Calculated properties

- Sc3TiN4 (space group Pm-3m, no. 221): WC calculated band gap 0.00 eV
- B1 gallium mononitride: r²SCAN G_VRH 161.3 GPa, Hill Young's modulus EH 395.3 GPa, single-crystal elastic constant C11 372.4 GPa, single-crystal elastic constant C12 173.0 GPa, single-crystal elastic constant C44 222.8 GPa [lab value: GaN (P63mc): shear modulus = 118 GPa, Young's modulus = 294 GPa]
- elemental magnesium (space group Fm-3m, no. 225): PBE+SOC atomic volume 22.9 Å3/atom [lab value: Mg (P63/mmc): volume = 23.24 Å³/atom (diffraction)]
- Ga2Al3P3As2 (space group R3m, no. 160), ε_biax = -0.75% in the (0001) plane: PBEsol+D3 electron effective mass m* 0.35 m_e
- matlockite PbFCl: PBE total (electronic + ionic) dielectric constant 66.5
- Y2Ga2AlN5 (space group R3m, no. 160): LDA reciprocal of the direction-averaged inverse hole effective mass 0.468 m_e
- bismuth oxyselenide (space group I4/mmm, no. 139): r²SCAN+D4 atomic volume 18.5 Å3/atom [lab value: volume = 18.49 Å³/atom (diffraction)]
- δ-molybdenum mononitride (space group P63mc, no. 186): MACE-MPA-0 (machine-learned potential) atomic volume 9.9 Å3/atom [lab value: volume = 10.01 Å³/atom (diffraction)]
- YN (space group P63/mmc): PBEsol (remark: without LO-TO splitting) ω_max(Γ) 437 cm^-1
- Hf3NbO8 (space group Amm2): PBE mass per unit volume 9.410 g/cc, mean NN distance 2.051 angstrom, lattice constant a 3.585 angstrom, lattice parameter b 7.164 angstrom, unit cell dimension c 10.39 angstrom, average Nb-site bond length (4 nearest neighbors) 2.037 angstrom
- Hf3C2 (space group P63/mmc, no. 194), external pressure of 6 GPa: r²SCAN lattice constant a 3.231 angstrom, unit cell dimension c 16.07 angstrom, mass per unit volume 12.79 g/cc, mean NN distance 2.219 angstrom, min. Hf–1NN distance 2.195 angstrom, longest Hf–X distance (X = first-shell neighbor) 2.317 angstrom
- GaAl2As2Sb (space group Imm2): PBEsol electron effective mass m* 0.35 m_e